Calculated properties

Formula; Space group; System; Functional; Remark; Result; expt.
hexagonal zinc monosulfide; -; +2.25% biaxial (0001) strain at constant perpendicular cell length; Stillinger-Weber (force field); -; lowest zone-center optical phonon frequency (negative if imaginary) 78.23 cm^-1; -
Pt3Ir; Pm-3m, cubic; -; PBE; doubtful: it includes the strain energy of another functional's geometry; mixing enthalpy (reference states: Pt and Ir, both in space group Fm-3m) 81.03 meV per atom; -
Ir2Sr; Fd-3m, cubic; (001) in-plane biaxial strain of +3%; LDA; -; density of states within about 0.2 eV of the Fermi energy 1.126 states/eV per atom; -
NaCl-type hafnium(IV) carbide; -; -; PBEsol; -; "density of states within about 0.4 eV of the Fermi energy 0.149 states/eV per atom; Hill-averaged shear modulus G_H 190.1 GPa; modulus of elasticity (Hill average) 457.1 GPa; single-crystal elastic constant C11 548.0 GPa; single-crystal elastic constant C12 109.6 GPa; single-crystal elastic constant C44 172.8 GPa"; shear modulus 179 GPa (rock salt), Young's modulus 424.4 GPa (ceramic, 298 K, sample density 11.94 g/cm3), C11 500 GPa, C12 114 GPa (B1 NaCl, 298 K), C44 180 GPa
2H-stannic sulfide; P-3m1, trigonal; [1-100] axis strained uniaxially by -1.5%; PBE+D3(BJ); -; "lattice constant a 3.630 Å; mass per unit volume 4.524 g/cm3; mean NN distance 2.564 Å; distance from tin to the closest atom in its first coordination shell 2.564 Å; distance from Sn to its farthest first-shell neighbor 2.584 Å"; "unstrained SnS2 (CdI2 type, P-3m1): a = 3.65, c = 5.89 Å; unstrained SnS2 (hexagonal, P-3m1): density 4.51 g/cm³"
Al3Ag; Cmmm, orthorhombic; -; r2SCAN; -; density of states within about 0.2 eV of the Fermi energy 0.336 states/eV per atom; -
CsCl-type OsTi; -; -; PET-OMAD-S (machine-learned potential); -; "v_L (polycrystal) 5.338 km s⁻¹; polycrystalline shear wave velocity 2.941 km s⁻¹; θ_D from the mean sound velocity 401.6 K"; -
ZnSr2N2; I4/mmm, tetragonal; pressurized to 20 GPa; PBE+D4; -; theoretical min. direct gap 0.592 eV; -
KF; Fm-3m; -; PBEsol; -; volume per atom 18.7 Å3/atom; volume 19.11 Å³/atom (diffraction)
aluminium arsenide; -; +1% uniaxial deformation along [001], cell otherwise fixed; LDA; doubtful; m_e* 0.32 mₑ; unstrained AlAs (zincblende, F-43m): electron mass 0.35 m_e (X minimum)
AlCoRhTi; P4mm, tetragonal; -; PBEsol; -; "density of states within about 0.2 eV of the Fermi energy 0.629 states/eV per atom; Fermi-surface average of v_F 2.685 10⁵ m/s; Hill-averaged shear modulus G_H 73.52 GPa; modulus of elasticity (Hill average) 196.7 GPa; single-crystal elastic constant C11 255.4 GPa; single-crystal elastic constant C12 190.9 GPa"; -
GeSi3; Fmm2, orthorhombic; -; r2SCAN; -; volume per atom 21.8 Å3/atom; -
B2 ZnZr; -; -; PET-OMAD-S (machine-learned potential); -; "v_L (polycrystal) 4.634 km s⁻¹; polycrystalline shear wave velocity 2.168 km s⁻¹; θ_D from the mean sound velocity 278.2 K"; -
Al2InP3; P3m1, trigonal; -; PBEsol+D3(BJ); -; volume per atom 21.5 Å3/atom; -
B2NP; P3m1; +1.6% uniaxial strain along [1-100]; PBEsol; -; "lattice constant a 2.908 Å; unit-cell edge length c 4.847 Å; mass per unit volume 3.145 g/cm3; mean NN distance 1.688 Å; distance from phosphorus to the closest atom in its first coordination shell 1.849 Å; distance from P to its farthest first-shell neighbor 1.972 Å"; -
ZnMgO2; P3m1, trigonal; [0001] axis strained uniaxially by +4.5%; PBEsol+D3; -; volume per atom 12.0 Å3/atom; -
gallium(III) antimonide; -; -; PET-MAD-S 1.6 (machine-learned potential); -; volume per atom 28.9 Å3/atom; -
Al2GaN3; P3m1, trigonal; (0001) in-plane biaxial strain of -2%; PBEsol; -; "polycrystalline shear wave velocity 5.097 km s⁻¹; θ_D from the mean sound velocity 773.6 K"; -
MoW2Ta; Pmmm, orthorhombic; -; PBEsol; -; heat of formation -0.11 eV atom⁻¹; -
niccolite (nickel monoarsenide); -; -; LDA; -; theoretical energy band gap 0.00 eV; band gap 0 eV (niccolite, metallic, no gap)
In2AlAs3; P3m1; -; PBEsol; -; "Hill-averaged shear modulus G_H 30.06 GPa; modulus of elasticity (Hill average) 77.37 GPa; single-crystal elastic constant C11 106.4 GPa; single-crystal elastic constant C12 40.34 GPa; single-crystal elastic constant C13 34.07 GPa"; -
hexagonal lanthanum sesquioxide; P-3m1, trigonal; -; PBEsol; -; volume per atom 16.0 Å3/atom; La2O3 (Ia-3): volume 18.62 Å³/atom (diffraction)
B19 WIr; Pmma; -; r2SCAN; -; volume per atom 14.8 Å3/atom; volume 14.78 Å³/atom (diffraction)
IrWTa2; P4/mmm, tetragonal; -; r2SCAN; doubtful; Fermi-surface average of v_F 4.648 10⁵ m/s; -
AgMgPdSn; F-43m; -; optB88-vdW; without LO-TO splitting; highest Γ-point phonon frequency 214 cm^-1; -
chalcopyrite zinc tin diphosphide; -; -; PBEsol; -; B_0 73 GPa; bulk modulus 69.4 GPa (chalcopyrite, 298 K)
MgPbS2; P4/mmm; -; PW91; doubtful: it includes the strain energy of another functional's geometry; alloy formation enthalpy from the Fm-3m parent compounds PbS and MgS 179.5 meV per atom; -
ScGa2AlN4; Cmmm; -; r2SCAN; doubtful; directionally averaged hole effective mass (harmonic mean) 0.655 mₑ; -
Sr2AsI; R-3m, rhombohedral; -; PET-OMat-S+D3(BJ) (machine-learned potential); -; "Tr(κ_L)/3 at room temperature 2.014 W/(m·K); basal-plane (⊥ c) lattice thermal conductivity at room temperature 2.258 W/(m·K); lattice thermal conductivity parallel to c (300 K) 1.525 W/(m·K); κ_l,avg (300 K, no isotope scattering) 2.016 W/(m·K)"; -
delafossite silver indium oxide; -; -; WC; -; theoretical min. direct gap 0.893 eV; smallest direct gap 3.0 eV (3-layer polytype, powder, diffuse reflectance)
Al3Cu2; P-3m1, trigonal; +2% biaxial (0001) strain at constant perpendicular cell length; rVV10; -; theoretical energy band gap 0.00 eV; -
Al2InScN4; P4mm, tetragonal; -; PBEsol; -; theoretical energy band gap 0.55 eV; -